Simulation summary

Compound & Space group & Case & Method & Remark & Result & measured \\
\hline
NiWO4 & P2/c & - & vdW-DF & not the ground state & maximum local spin moment 1.564 Bohr magnetons & ordered moment 2.25 μB (single crystal, for Ni, single-crystal neutron diffraction) \\
Cu2In2S2SeTe & P1 & - & DFT-LDA & doubtful: it includes the strain energy of another functional's geometry & ΔH_mix relative to CuInSeS (P1) and CuInTeS (P1) 5.298 meV/atom & - \\
FeGe2In3Sc3 & P31m & - & HSE06 hybrid DFT & - & density of electronic states g(E) within roughly 0.4 eV on either side of the Fermi level 0.201 states/eV per atom & - \\
IrGe & Pnma & (110) surface, 6.0 Å film & HSE03 & doubtful: it includes the strain energy of another functional's geometry & surface formation energy 1.8 J m⁻² & - \\
Al12Ni & Im-3 & neutral Ni vacancy, nickel-rich, 52 atoms/cell & DFT-LDA & doubtful: it includes the strain energy of another functional's geometry & defect formation enthalpy ΔHf 1.8 eV & - \\
Al3Hf2Ni & P63/mmc & neutral Al antisite on the Ni site, vs. pure elements, 36 atoms/cell & DFT (PBEsol) & - & defect formation enthalpy ΔHf 0.5 eV & - \\
Sc8InS4 & I4/m & neutral Sc interstitial, 26-atom cell & r2SCAN meta-GGA & doubtful: the result may have an error that comes from the set-up or the analysis & largest host-atom relaxation distance 2.516 angstrom & - \\
GaNb4Sb2 (1 0 1) & I4/mcm & 11.2 Å thick & HSE06 hybrid DFT & - & density of electronic states g(E) within roughly 0.2 eV on either side of the Fermi level 0.410 states/eV per atom & - \\
Co2Fe2Ni (1 0 0) & I4mm & 6.1 Å thick & HSE06 hybrid DFT & doubtful: the run may have ended in a false, metastable or unconverged electronic or spin state & magnetic moment per atom 2.2 μB/atom & - \\
FeCoPI & Pmm2 & sheet, 1 layer & DFT-LDA & doubtful: it includes the strain energy of another functional's geometry & formation enthalpy -0.1 eV/atom & - \\
γ-AlTi & P4/mmm & Fe replacing Al, with 6.25% iron & r2SCAN+rVV10 & doubtful: the cells may be in different spin or electronic states, so their differences needn't come from the stated change & density of electronic states g(E) within roughly 0.4 eV on either side of the Fermi level 0.792 states/eV per atom & - \\
D022 NbPd3 & I4/mmm & Sr substituting for Nb, 1 in 9 & mBEEF & doubtful: it includes the strain energy of another functional's geometry & energy of substitution 1.0 eV & - \\
Ni4P2Sr & Cmmm & - & PET-OMat-S (machine-learned potential) & - & bulk modulus 86 GPa & - \\
Ir2P2Sr & P32 & Fe replacing Ir (site 1 of 2), 1-in-18 replacement & PET-OMat-S (machine-learned potential) & - & energy of substitution 0.4 eV & - \\
CuHf2Pd (1 1 0) & P4/mmm & 4.6 Å thick & DFT (PBEsol) & - & surface formation energy 1.9 J m⁻² & - \\
Hf3N6TaTi2 (0 1 0) & C2/m & 4.7 Å thick & r2SCAN meta-GGA & - & average nearest-neighbor distance ⟨dNN⟩ 2.124 angstrom; separation of the film's two opposite outermost atomic planes 3.042 angstrom; minimum interatomic distance 2.065 angstrom & - \\
CuGaMnSe3 & P1 & - & DFT (PBEsol) & - & unit-cell edge length a 3.982 angstrom; lattice parameter b 5.649 angstrom; unit-cell parameter c 6.885 angstrom; mass density 5.266 g cm⁻³; average nearest-neighbor distance ⟨dNN⟩ 2.401 angstrom; Se–neighbour distance averaged over the 4 closest atoms 2.441 angstrom & - \\
AlBTa (1 0 0) & Cmcm & 6.6 Å thick & HSE06 hybrid DFT & - & vacuum work function 4.6 eV & - \\
Au12CuIn3 & P4/mmm & neutral Cu antisite on the In site (site 1 of 2), vs. pure elements, 32 atoms/cell & DFT (PBEsol) & - & defect formation enthalpy ΔHf 0.5 eV & - \\
WTiSiGe3 & C2 & - & r2SCAN meta-GGA & - & formation enthalpy -0.1 eV/atom & - \\
CoNi2RhRu2 & Cm & - & SevenNet-0 (machine-learned potential) & - & G_VRH 52.46 GPa; isotropic Young's modulus in the Voigt–Reuss–Hill (VRH) scheme 146.5 GPa; maximum zone-centre vibrational frequency of the computational cell 251.7 cm-1; ΔH_mix relative to RhCo3Ni2 (Amm2) and RhRu3Ni2 (Amm2) 7.219 meV/atom; VRH Poisson's ratio 0.396; polycrystalline longitudinal elastic wave velocity vl 5.348 km s⁻¹ & - \\
MoN4Ti4 (1 0 0) & I4/m & 13.2 Å thick & vdW-DF-cx & - & vacuum work function 2.8 eV & - \\
Ba3Mg2 (1 0 1) & P4/mmm & 8.4 Å thick & r2SCAN+SOC & doubtful & density of electronic states g(E) within roughly 0.2 eV on either side of the Fermi level 1.190 states/eV per atom & - \\
MgO4SnZn & Cm & neutral Sn vacancy (4-fold site), 28 atoms per supercell & HSE06 hybrid DFT & - & calculated maximum gap around the Fermi energy 0.570 eV; calculated E_gap (HOMO-LUMO) 0.000 eV; net spin magnetic moment per cell 4 Bohr magnetons; maximum local spin moment 0.726 Bohr magnetons & - \\